DFT results

GW (G0W0 from PBE) gives trigonal C₂Si in P3m1 a calculated band gap of 2.21 eV.
PBEsol gives cubic AsF₆KRb₂ in Fm-3m (shear strain of +1.5% between the [001] and [110] directions) a calculated band gap of 4.46 eV.
GW (G0W0 from PBE) predicts that tetragonal Hf₂O₈SiSn in I-4m2 has a calculated band gap of 5.16 eV.
PBEsol gives trigonal Al₂GaN₄Sc in P3m1 (ordering with P3m1 symmetry, 30% of pairs unlike) a calculated band gap of 2.82 eV.
LAK predicts that orthorhombic IrNbPtTa₅ in Pmm2 ((100) in-plane biaxial strain of +2%, no out-of-plane cell relaxation) has a calculated band gap of 0.00 eV.
PBEsol gives trigonal LaO₃Y in P3m1 (keeping the LaScO₃ lattice) a calculated band gap of 4.09 eV.
r2SCAN predicts that trigonal HfO₆TiV in P3m1 (at p = 15 GPa) has a calculated band gap of 0.00 eV.
r2SCAN gives triclinic Ag₃O₄V in P-1 ((001) in-plane biaxial strain of +3%, no out-of-plane cell relaxation) a calculated band gap of 1.25 eV.
PBEsol0 predicts that rhombohedral Ga₅N₆Sc in R3 has a calculated band gap of 4.11 eV.
PBEsol predicts that LaSi2NbO8 in I-4m2 (+0.8% biaxial strain in the (100) plane) has a calculated band gap of 2.25 eV.
LDA gives rhombohedral Ge₂N₄Sn in R3m a calculated band gap of 0.83 eV.
Experiment gives CaO3Sn (orthorhombic perovskite, Pnma) a band gap of 4.4 eV. HSE06@PBE predicts that cubic perovskite CaO₃Sn in Pm-3m has a calculated band gap of 3.06 eV.
In experiments on unstrained MoO3 (orthorhombic alpha-MoO3, Pnma), the band gap is 3.2 eV. PBE0@PBE gives alpha-MoO₃ (shear strain of +1.8% between the [010] and [100] directions) a calculated band gap of 4.04 eV.
As measured, CuInSSe (alloy, I-42d) has a band gap of 1.2 eV. HSEsol predicts that orthorhombic CuInSSe in Pmm2 has a calculated band gap of 0.85 eV.
r2SCAN predicts that tetragonal ordered Al₀.₅Ga₀.₅As in P-4m2 ((001) in-plane biaxial strain of +0.8%) has a calculated band gap of 1.55 eV.
Experiment gives InS (Pnnm) a band gap of 1.9 eV (single crystal, 300 K, optical measurements). PBE0 predicts that hexagonal InS in P-6m2 has a calculated band gap of 2.14 eV.
HSEsol predicts that orthorhombic AlAsGaSb in Pmm2 (remark: doubtful: the step to a band edge, which was taken from another method's bands, may not hold here) has a calculated band gap of 0.78 eV.
PBE gives rhombohedral Co₃Ru in R-3m ((0001) in-plane biaxial strain of -2%) a calculated band gap of 0.00 eV.
r2SCAN predicts that tetragonal ordered W₀.₅Mo₀.₅O₃ in P4/mmm (at p = 8 GPa) has a calculated band gap of 0.21 eV.
RPBE gives orthorhombic Cl₈SbTa in Cmmm (at p = 1 GPa) a calculated band gap of 1.06 eV.
HSE06@PBE predicts that monoclinic K₆NbSe₁₆Ta in C2 ((001) in-plane biaxial strain of +2%) has a calculated band gap of 1.63 eV.
PBEsol gives tetragonal ordered Sn₀.₅Ge₀.₅O₂ in I4₁md a calculated band gap of 1.04 eV.
HSE06@PBE gives cubic In₃NaP₄Sr in P-43m a calculated band gap of 0.95 eV.
HSE06@PBE predicts that CaTlInN2 in Cm (remark: doubtful: the step to a band edge, which was taken from another method's bands, may not hold here) has a calculated band gap of 1.07 eV.
AM05 gives tetragonal Al₂CaO₆Ti in P4/mmm a calculated band gap of 0.38 eV.
HSE06@PBE gives PbSnPAs in R3m a calculated band gap of 0.84 eV.
GW (G0W0 from PBE) predicts that rhombohedral Li₂NbO₆Ta in R-3 has a calculated band gap of 4.03 eV.
HSE03 gives a sheet of SnMoTe4 a calculated band gap of 0.00 eV.
Measurements on Nb (Im-3m) at ambient pressure find a band gap of 0 eV (a metal, no gap). vdW-DF-cx predicts that body-centered cubic Nb (at p = 4 GPa) has a calculated band gap of 0.00 eV.
Experimentally, O3Y2 (Ia-3) has an optical gap of 5.61 eV (polycrystal, Tauc analysis of the UV absorption edge). r2SCAN gives tetragonal O₃Y₂ in P4₂/mcm a calculated band gap of 0.89 eV.
In the lab, O2Sn (rutile, P42/mnm) shows a band gap of 3.7 eV. HSE03 predicts that tetragonal O₂Sn in P4₂/nmc has a calculated band gap of 2.19 eV.
HSE03 gives trigonal SSe₅Sn₂Ti in P3m1 ([11-20] axis strained uniaxially by +1.5%) a calculated band gap of 0.55 eV.